Simulation summary

Q: What does r2SCAN+D4 give for tetragonal CuHg2BS4 (I-4, tetragonal)?
A: The average volume per atom is 19.0 Å³/atom.

Task: estimate the strained cells' stresses (r2SCAN) result for tetragonal Cd4ZnSe5 (cadmium zinc selenide) (I-4, tetragonal) (temperature: 900, bands: hse06, carriers: electrons, doping: 19).
Answer: longitudinal modulus used as AMSET input 77 GPa

Task: estimate the r2SCAN result for a (10-2) slab of monoclinic KAgHfTe3 (potassium silver hafnium telluride) (P2_1/m, monoclinic).
Answer: specific surface energy 0.27 J/m2

Task: estimate the r2SCAN+U result for orthorhombic Ti2VO4 (titanium vanadium oxide) (Cmmm, orthorhombic).
Answer: theoretical density 4.68 g/cm^3 and energy above the convex hull of competing phases 82 meV per atom

Task: estimate the r2SCAN result for tetragonal Sc-Mg-Pd compound Sc3Mg2Pd3 (P4/mmm, tetragonal).
Answer: modulus of rigidity (G) 28 GPa and Young's modulus (Y) 75 GPa

Q: What does r2SCAN+rVV10 give for orthorhombic Na2Mg3F8 (sodium magnesium fluoride) (Cmcm, orthorhombic)?
A: The modulus of rigidity (G) is 43 GPa and the Young's modulus (Y) is 108 GPa.

Task: estimate the r2SCAN result for orthorhombic Ce-Fe-Al compound CeFe2Al8 (Pbam, orthorhombic).
Answer: average volume per atom 16.3 Å³/atom

Task: estimate the Boltzmann equation in r2SCAN+rVV10 result for rhombohedral In4SnSe8 (indium tin selenide) (R3m, rhombohedral).
Answer: off-diagonal share of the lattice thermal conductivity at 300 K from r2SCAN Boltzmann transport 10.12 %, anisotropy factor κ_lat(max)/κ_lat(min) at T = 300 K from the BTE with the r2SCAN meta-GGA 1.09, lowest directional κ_L at 300 K (r2SCAN, phonon BTE) 1.63 W/m·K, r2SCAN Boltzmann-equation mean phonon linewidth relative to frequency at 300 K 3.40 %, BTE-calculated mean phonon thermal conductivity κ_ph at 300 K using the r²SCAN functional 1.68 W/m·K and direction-averaged lattice thermal conductivity κ_L for 20 nm grains at 300 K from dispersion-corrected r2SCAN 0.676 W/m·K

Task: estimate the HSE06, on the structure from r2SCAN+U, of the electrons alone, at long wavelengths result for tetragonal Gd2Mo2O7 (gadolinium molybdenum oxide) (I4_1/a, tetragonal).
Answer: Δn 0.009 and refractive index n 2.446

Q: What does HSE06 give for rhombohedral GaS (gallium sulfide) (R-3m, rhombohedral)?
A: The calculated band gap E_g is 2.43 eV.
In experiments on GaS (3-layer polytype, R-3m), the band gap is 2.55 eV (film, room-temperature photoluminescence).

Task: estimate the Eliashberg theory (on r2SCAN's linear response, with PBEsol's spin-orbit correction) result for orthorhombic Ba-Sr-Pt-Zn compound BaSrPtZn (Amm2, orthorhombic) (spin-orbit: if heavy).
Answer: r2SCAN superconducting transition temperature from isotropic Eliashberg theory including any spin-orbit correction 0.0 K, superconducting transition temperature from anisotropic Eliashberg theory in r2SCAN, including any correction for spin-orbit coupling 0.0 K, EPC constant λ (r2SCAN, SOC-corrected where applicable) 0.33, α²F-weighted log-average phonon energy from r2SCAN, including any correction for SOC 7.9 meV, Sommerfeld constant from r2SCAN with any spin-orbit coupling correction included 7.29 mJ/(mol K²) and product λ⟨ω²⟩ of EPC constant and mean square phonon frequency 32.6 meV²

Task: estimate the HSE06 result for orthorhombic Ba2Sc2O5 (barium scandium oxide) (Pbam, orthorhombic).
Answer: a-axis lattice thermal conductivity at 300 K (BTE, HSE06) 4.27 W/m·K, lattice thermal conductivity κ_b at 300 K from HSE06 BTE calculations 3.44 W/m·K, component of the lattice thermal conductivity tensor along c at 300 K (DFT-HSE06, BTE) 3.54 W/m·K, κ-weighted median phonon MFP (HSE06, BTE, 300 K) 21.1 nm, HSE06-BTE average κ_lat at 300 K with no isotope scattering 3.76 W/m·K and proportion of heat-carrying phonon scattering due to 4-phonon interactions at 300 K (Peierls-Boltzmann equation, HSE06 hybrid functional) 6.2 %

Q: What does r2SCAN+rVV10 give for tetragonal AgHg2AlS4 (silver mercury aluminum sulfide) (I-4, tetragonal)?
A: The average volume per atom is 23.2 Å³/atom.

Q: What does r2SCAN+rVV10 give for monoclinic Bi3SbTe2 (22-1) (C2/c, monoclinic)?
A: The WF is 4.21 eV.

Task: estimate the r2SCAN result for trigonal Sc-Ru-Ag compound Sc6Ru5Ag (P-3m1, trigonal).
Answer: B_0 140 GPa

Q: What does r2SCAN give for monoclinic Ca2GaGeN (P2_1/m, monoclinic)?
A: The enthalpy of formation is -0.85 eV per atom.

Task: estimate the Boltzmann equation in r2SCAN result for thortveitite-type In2Si2O7 (temperature: 300).
Answer: BTE-calculated mean phonon thermal conductivity κ_ph at 300 K using the r²SCAN functional 9.30 W/m·K, lattice thermal conductivity along the least conductive direction at 300 K (r2SCAN) 7.90 W/m·K, lattice thermal conductivity anisotropy κ_max/κ_min at 300 K (r2SCAN) 1.38, mean relative phonon linewidth at 300 K (r2SCAN) 1.7 % and off-diagonal share of the lattice thermal conductivity at 300 K from r2SCAN Boltzmann transport 2.79 %

Task: estimate the r2SCAN result for Ti2NbAl (Cmcm).
Answer: modulus of rigidity (G) 62 GPa and Young's modulus (Y) 162 GPa

Q: What does r2SCAN give for tetragonal Fe-Co-Ga compound Fe4CoGa (P4/mmm, tetragonal)?
A: The enthalpy of formation is -0.08 eV per atom.

Q: What does r2SCAN give for cubic La-Hf-Pd compound La3HfPd12 (Im-3m, cubic)?
A: The theoretical density is 10.91 g/cm^3, the energy above the convex hull of competing phases is 8 meV per atom, the crystal binding energy relative to isolated atoms is 5.04 eV per atom and the electronic DOS g(E_F) is 0.21 per eV per atom.

Task: estimate the r2SCAN result for trigonal Nb-W-Mo compound Nb4W2Mo3 (10-16) (P-3m1, trigonal).
Answer: specific surface energy 3.16 J/m2

Task: estimate the r2SCAN result for orthorhombic Hf3CuN (hafnium copper nitride) (Cmcm, orthorhombic).
Answer: enthalpy of formation -0.95 eV per atom

Q: What does r2SCAN, for the best-conducting or the mean polarisation give for hexagonal Ba-Rh-Ga compound BaRh3Ga2 (P6/mmm, hexagonal) (remark: above a zero of ε1 at 4.27 eV that is too damped to count)?
A: The ħω_p of the lowest plasmon (most conductive polarisation or polarisation average) is 11.81 eV.

Q: What does PBE0 give for thortveitite-type Sc2Si2O7?
A: The static dielectric constant κ is 9.4.

Q: What does r2SCAN+U give for tetragonal Mg30ZnSnO32 (magnesium zinc tin oxide) (P4/mmm, tetragonal)?
A: The theoretical density is 3.85 g/cm^3 and the energy above the convex hull of competing phases is 65 meV per atom.

Task: estimate the r2SCAN result for CsNa2Be6(BO3)5 (C2).
Answer: average volume per atom 11.2 Å³/atom
As measured, it has a volume of 11.24 Å³/atom (293 K, diffraction).

Q: What does r2SCAN give for orthorhombic AlSbO4 (Cmmm, orthorhombic)?
A: The calculated band gap E_g is 2.70 eV.

Task: estimate the r2SCAN result for AuSi (Pnma).
Answer: B_0 98 GPa

Q: What does r2SCAN give for tetragonal Ag2InBSe4 (100) (I-4, tetragonal)?
A: The specific surface energy is 0.53 J/m2.

Q: What does r2SCAN give for CuTaO3 (R-3c)?
A: The calculated minimum vertical gap between the valence and conduction bands is 0.94 eV.
In the lab, CuTaO3 (R-3c) shows a band gap of 2.23 eV (powder, diffuse reflectance).

Q: What does r2SCAN0, of the electrons alone, at long wavelengths give for double perovskite Ba2ErSbO6?
A: The Δn is 0.000 and the refractive index n is 1.908.

Q: What does r2SCAN give for tetragonal Y2SbTe (110) (P4/mmm, tetragonal)?
A: The WF is 3.18 eV.